Formula  Symmetry  Case  measured  Functional  Result
Sc2YAlAs4  Pmmm, No. 47  at 5 GPa  -  DFT-r2SCAN  lattice constant a 3.818 angstrom; b 5.513 angstrom; unit-cell parameter c 7.621 angstrom; ρ 5.233 g/cm³; mean NN distance 2.650 angstrom
Pb2SiGeN4  P3m1, No. 156  -  -  PBE+D3(BJ)  lattice constant a 3.182 angstrom; unit-cell parameter c 14.39 angstrom; ρ 7.517 g/cm³; mean NN distance 1.933 angstrom; minimum first-shell distance around Pb 2.256 angstrom; distance from lead to the furthest atom in its first coordination sphere 2.260 angstrom
SiO2  P213  -  a = 7.12 Å (high-cristobalite, high-temperature form); SiO2 (amorphous, fused silica): density = 2.21 g/cm³ (298 K)  DFT-PBE  lattice constant a 7.236 angstrom; ρ 2.107 g/cm³; mean NN distance 1.620 angstrom; closest interatomic contact involving silicon 1.615 angstrom
RuPBr  P-6m2, No. 187  at 0.5 GPa  -  rVV10  lattice constant a 3.469 angstrom; unit-cell parameter c 12.12 angstrom; ρ 5.575 g/cm³; mean NN distance 2.571 angstrom; minimum first-shell distance around Br 2.734 angstrom; distance from bromine to the furthest atom in its first coordination sphere 2.734 angstrom
CsCaBr2I  Pmma, No. 51  -  -  DFT-PBE  lattice constant a 8.497 angstrom; b 5.745 angstrom; unit-cell parameter c 8.532 angstrom; ρ 3.665 g/cm³; mean NN distance 3.140 angstrom
SnSi3O8  Cmmm  -  -  DFT-PBEsol  lattice constant a 6.040 angstrom; b 6.222 angstrom; unit-cell parameter c 5.673 angstrom; ρ 5.156 g/cm³; mean NN distance 1.809 angstrom; minimum first-shell distance around Si 1.766 angstrom
manganous sulfide  P6_3/mmc, No. 194  -  MnS (cubic, Fm-3m): density = 3.99 g/cm³ (theoretical density)  DFT-PBE  lattice constant a 3.542 angstrom; unit-cell parameter c 5.929 angstrom; ρ 4.486 g/cm³; mean NN distance 2.526 angstrom; minimum first-shell distance around S 2.526 angstrom; distance from sulfur to the furthest atom in its first coordination sphere 2.526 angstrom
Ta2NbMo2C5  I4/mmm, No. 139  -3% biaxial strain in the (001) plane  -  DFT-PBE  lattice constant a 3.039 angstrom; unit-cell parameter c 22.56 angstrom; ρ 11.27 g/cm³; mean NN distance 2.150 angstrom; minimum first-shell distance around Mo 2.149 angstrom; distance from molybdenum to the furthest atom in its first coordination sphere 2.278 angstrom
Cd4SbB3O10  Cm, No. 8  -  -  DFT-PBE  lattice constant a 8.060 angstrom; b 16.25 angstrom; unit-cell parameter c 3.579 angstrom; ρ 5.501 g/cm³; mean NN distance 1.656 angstrom; β (conventional cell) 100.3 deg
YSc2In2N5  R-3m, No. 166  -1% uniaxial strain along [1-100]  -  DFT-PBEsol  lattice constant a 3.275 angstrom; unit-cell parameter c 39.42 angstrom; ρ 6.469 g/cm³; mean NN distance 2.282 angstrom; minimum first-shell distance around Y 2.335 angstrom; distance from yttrium to the furthest atom in its first coordination sphere 2.346 angstrom
huanzalaite (magnesium wolframate)  -  +0.8% biaxial strain in the (100) plane  MgWO4 (P2/c): a = 4.686, b = 5.674, c = 4.927 Å (powder XRD, on the paper's own axes); unstrained MgWO4 (P2/c): density = 6.89 g/cm³  DFT-PBEsol  lattice constant a 4.655 angstrom; b 5.727 angstrom; unit-cell parameter c 4.972 angstrom; ρ 6.819 g/cm³; mean NN distance 1.885 angstrom; minimum first-shell distance around W 1.805 angstrom
MoPt5  Cm, No. 8  -  -  DFT (LDA)  lattice constant a 10.26 angstrom; b 2.752 angstrom; unit-cell parameter c 6.494 angstrom; ρ 20.16 g/cm³; mean NN distance 2.696 angstrom; β (conventional cell) 105.7 deg
10H-zinc monosulfide  P6_3mc, No. 186  +1.5% biaxial strain in the (0001) plane  unstrained ZnS (wurtzite 10H, P63mc): a = 3.824, c = 31.2 Å; unstrained ZnS (wurtzite, P63mc): density = 4.1 g/cm³ (300 K)  DFT-PBEsol  lattice constant a 3.844 angstrom; unit-cell parameter c 30.66 angstrom; ρ 4.123 g/cm³; mean NN distance 2.326 angstrom; minimum first-shell distance around Zn 2.324 angstrom; distance from zinc to the furthest atom in its first coordination sphere 2.341 angstrom
Co5Ge2Si3  C2/m, No. 12  +1.5% biaxial strain in the (001) plane  -  DFT-PBEsol  lattice constant a 12.93 angstrom; b 3.916 angstrom; unit-cell parameter c 4.757 angstrom; ρ 7.759 g/cm³; mean NN distance 2.334 angstrom; minimum first-shell distance around Ge 2.311 angstrom
PdAu  R-3m, No. 166  -  -  DFT-PBEsol  lattice constant a 2.817 angstrom; unit-cell parameter c 13.73 angstrom; ρ 16.02 g/cm³; mean NN distance 2.807 angstrom; minimum first-shell distance around Pd 2.807 angstrom; distance from palladium to the furthest atom in its first coordination sphere 2.817 angstrom
GaAl7N8  P3m1, No. 156  -0.75% biaxial strain in the (0001) plane  -  DFT-PBE  lattice constant a 3.116 angstrom; unit-cell parameter c 20.27 angstrom; ρ 3.611 g/cm³; mean NN distance 1.900 angstrom; minimum first-shell distance around Al 1.895 angstrom; distance from aluminum to the furthest atom in its first coordination sphere 1.911 angstrom
NaCl-type terbium(III) nitride  -  +1.6% uniaxial strain along [111]  unstrained TbN (Fm-3m): density = 9.57 g/cm³ (X-ray density); unstrained TbN (NaCl type, Fm-3m): a = 4.933 Å  DFT-PBE  lattice constant a 4.925 angstrom; ρ 9.618 g/cm³; mean NN distance 2.462 angstrom; minimum first-shell distance around Tb 2.462 angstrom; distance from terbium to the furthest atom in its first coordination sphere 2.462 angstrom; average lateral strain -0.294 %
NbWMo2S8  P3m1, No. 156  +0.75% uniaxial strain along [1-100]  -  PBE+D3(BJ)  lattice constant a 3.203 angstrom; unit-cell parameter c 23.99 angstrom; ρ 5.676 g/cm³; mean NN distance 2.417 angstrom; minimum first-shell distance around Nb 2.441 angstrom; distance from niobium to the furthest atom in its first coordination sphere 2.447 angstrom
SnSi3  Fmm2, No. 42  +1% uniaxial strain along [001]  -  DFT-PBEsol  lattice constant a 4.010 angstrom; b 9.571 angstrom; unit-cell parameter c 10.27 angstrom; ρ 3.421 g/cm³; mean NN distance 2.418 angstrom; minimum first-shell distance around Sn 2.554 angstrom
Sc2Ge2Se2S3  P3m1, No. 156  +1% biaxial strain in the (0001) plane  -  rVV10  lattice constant a 3.913 angstrom; unit-cell parameter c 15.51 angstrom; ρ 3.950 g/cm³; mean NN distance 2.688 angstrom; minimum first-shell distance around Ge 2.750 angstrom; distance from germanium to the furthest atom in its first coordination sphere 2.845 angstrom
ZrTi3O8  P2, No. 3  -  -  DFT-PBEsol  lattice constant a 4.660 angstrom; b 5.539 angstrom; unit-cell parameter c 4.959 angstrom; ρ 4.708 g/cm³; mean NN distance 1.888 angstrom; β (conventional cell) 91.27 deg
MgNb2O6  P-421m  -  MgNb2O6 (columbite, Pbcn): density = 5.04 g/cm³  DFT-PBE  lattice constant a 4.759 angstrom; unit-cell parameter c 9.375 angstrom; ρ 4.788 g/cm³; mean NN distance 1.935 angstrom
HfNb3O8  Pmmm, No. 47  +0.8% biaxial strain in the (001) plane  -  DFT-r2SCAN  lattice constant a 3.045 angstrom; b 6.920 angstrom; unit-cell parameter c 6.913 angstrom; ρ 6.672 g/cm³; mean NN distance 2.041 angstrom; minimum first-shell distance around Hf 2.066 angstrom
InAlO3  C2/m, No. 12  at 6 GPa  -  DFT-PBE  lattice constant a 12.78 angstrom; b 3.168 angstrom; unit-cell parameter c 5.913 angstrom; ρ 5.369 g/cm³; mean NN distance 1.838 angstrom; minimum first-shell distance around Al 1.751 angstrom